defect chalcopyrite Al$_{2}$ZnSe$_{4}$
functional: DFT-LDA
volume per atom: 23.1 Å3/atom
experimental value: volume 23.58 Å³/atom (diffraction)

Al$_{3}$In (C2/m)
functional: DFT (PBEsol)
volume per atom: 18.6 Å3/atom

Al$_{4}$PAsSb$_{2}$ (R3m)
functional: r2SCAN+D3(BJ)
volume per atom: 25.1 Å3/atom

4H-SnS$_{2}$ (P6$_{3}$mc)
functional: PBEsol on HSE06 bands + spin-orbit coupling
μ$_{n}$ (directional avg., T = 300 K): 90.77 cm²/Vs
basal-plane electron mobility at 300 K: 98.76 cm²/Vs
electron mobility parallel to c at 300 K: 74.79 cm²/Vs
longitudinal electron mobility (parallel to stress, 300 K): 98.76 cm²/Vs
average electron mobility perpendicular to the stress at 300 K: 86.77 cm²/Vs
experimental value: SnS2 (P-3m1): electron mobility 18 cm²/(V s) (Hall mobility, n-type), electron mobility 46 cm²/(V s) (single crystal, 298 K, n-type, vapor transport, annealed 500 C in sulfur), electron mobility 51.5 cm²/(V s) (295 K, Hall mobility, highest value in a review's table)

PbCoRuO$_{6}$ (P312), at p = 6 GPa
functional: HSEsol
largest local spin magnetic moment μ$_{spin}$: 1.729 μB

Mn$_{2}$N (P6$_{3}$/mmc)
functional: PET-OMat-S (machine-learned potential)
formation energy from the elements: -0.36 eV/atom

Co$_{3}$Mo (I4/mmm)
functional: DFT (PBEsol)
lowest zone-centre optic mode frequency (negative when imaginary): 201.1 1/cm

Ga$_{2}$Au$_{3}$ (P-3m1)
functional: HISS+SOC
volume per atom: 18.4 Å3/atom

AlCr$_{6}$Si (P4/mmm)
functional: optB88-vdW
remark: doubtful
volume per atom: 12.2 Å3/atom

CuO (P4$_{2}$/mmc), -2.4% axial strain in the [100] direction
functional: DFT-LDA
calculated bandgap: 0.00 eV

BaAu (P63/mmc)
functional: DFT (PBEsol)
volume per atom: 39.2 Å3/atom
experimental value: BaAu (Pnma): volume 32.83 Å³/atom (diffraction)

CdNa$_{2}$Cl$_{4}$ (Cmmm), keeping the Na$_{2}$MgCl$_{4}$ lattice
functional: HSE06 hybrid DFT
calculated bandgap: 5.41 eV

W$_{2}$Ta (Cmmm)
functional: r2SCAN meta-GGA
electrical resistivity at 300 K: 4.3 μΩ-cm

SnZnAg$_{2}$S$_{4}$ (I-42m), (110) in-plane biaxial strain of -0.5%
functional: HSE06 hybrid DFT
volume per atom: 23.1 Å3/atom

PbHg4Se4Te (I-4m2)
functional: r2SCAN+SOC
remark: doubtful: the gap is so narrow that the bands may be crossed or inverted
calculated bandgap: 0.13 eV

BaRhIrAl2 (I-4m2)
functional: DFT (PBEsol)
formation energy from the elements: -0.58 eV/atom

Sn$_{2}$ZrS$_{2}$Se$_{4}$ (P3m1)
functional: r2SCAN meta-GGA
remark: doubtful
mean electronic dielectric constant ε$_{∞}$: 8.677
isotropically averaged refractive index n(λ → ∞): 2.946

PdRb$_{2}$Br$_{4}$ (I4/mmm)
functional: r2SCAN meta-GGA
unit cell dimension a: 7.615 Å
c-axis lattice parameter: 9.117 Å
D$_{calc}$: 3.750 g cm⁻³
average distance from each atom to its closest neighbor: 2.768 Å

ScGe$_{2}$SbSeS$_{4}$ (Cm)
functional: r2SCAN+rVV10
remark: doubtful: the cell and its end members may not have kept one structure
alloy formation enthalpy from the Cm parent compounds ScGe$_{2}$SbSe$_{5}$ and ScGe$_{2}$SbS$_{5}$: 6.238 meV/atom

SnGeSe$_{4}$ (C2/m), (100) in-plane biaxial strain of -0.75%
functional: r2SCAN+D3(BJ)
remark: without LO-TO splitting
highest-frequency Γ mode without LO–TO splitting: 277 1/cm

Ca2YS3 (P-3m1), -1.5% uniaxial strain along [0001]
functional: r2SCAN meta-GGA
volume per atom: 22.1 Å3/atom

FrOsF6 (R-3m), +1% biaxial strain in the (10-10) plane
functional: HSE06 hybrid DFT
volume per atom: 21.1 Å3/atom

SnSrC (P4/nmm)
functional: HSE06 hybrid DFT
elastic stiffness coefficient c$_{33}$: 125.8 GPa
elastic stiffness coefficient c$_{44}$: 34.78 GPa
ν$_{H}$: 0.197
aggregate compressional wave velocity V$_{P}$: 4.285 km s⁻¹
speed of sound (shear waves, polycrystal): 2.633 km s⁻¹
θ$_{D}$ from elastic constants: 303.1 K

Al$_{2}$ZnAuY (I4mm), keeping the YCuZnAl$_{2}$ lattice
functional: r2SCAN meta-GGA
average distance from each atom to its closest neighbor: 2.587 Å
mean Au-site bond distance (CN = 5): 2.487 Å

TiSi (P4/mmm)
functional: DFT (PBEsol)
volume per atom: 14.0 Å3/atom

SnZn$_{2}$Ti$_{2}$ (Cmmm)
functional: DFT (PBEsol)
density of states within about 0.2 eV of the Fermi energy: 0.715 states/eV per atom
Voigt–Reuss–Hill shear modulus: 65.61 GPa
Hill Young's modulus E$_{H}$: 166.1 GPa
directionally averaged bare plasma frequency: 2.747 eV
orientationally averaged ρλ figure of merit: 17.86 10⁻¹⁶ Ω m²
ν$_{H}$: 0.266

Ga$_{3}$Ir$_{3}$Ti$_{2}$HfMg$_{3}$ (Imm2)
functional: DFT (PBEsol)
volume per atom: 15.2 Å3/atom

In$_{2}$La (Fd-3m)
functional: r2SCAN meta-GGA
electrical resistivity at 300 K: 68.1 μΩ-cm

FeGeF$_{6}$ (R-3)
functional: r2SCAN meta-GGA
largest local spin magnetic moment μ$_{spin}$: 3.619 μB

NiMoHf$_{2}$ (P4/mmm), keeping the Hf$_{2}$MoPd lattice
functional: HSE06 hybrid DFT
calculated bandgap: 0.00 eV

Ta3Cr (P4/mmm), -2% biaxial strain in the (100) plane
functional: PBEsol+DMFT
maximum PM-phase persistent d-shell moment: 0.363 μB
maximum short-time (τ = 0) d-shell moment: 1.918 μB
quasi-particle mass in units of the bare band mass: 1.149

RhSc$_{3}$Y$_{3}$Si$_{2}$ (P-62m)
functional: DFT (PBEsol)
density of states within about 0.2 eV of the Fermi energy: 1.143 states/eV per atom
Voigt–Reuss–Hill shear modulus: 44.15 GPa
Hill Young's modulus E$_{H}$: 112.7 GPa
elastic stiffness coefficient c$_{11}$: 131.9 GPa
elastic stiffness coefficient c$_{12}$: 53.80 GPa
elastic stiffness coefficient c$_{13}$: 65.67 GPa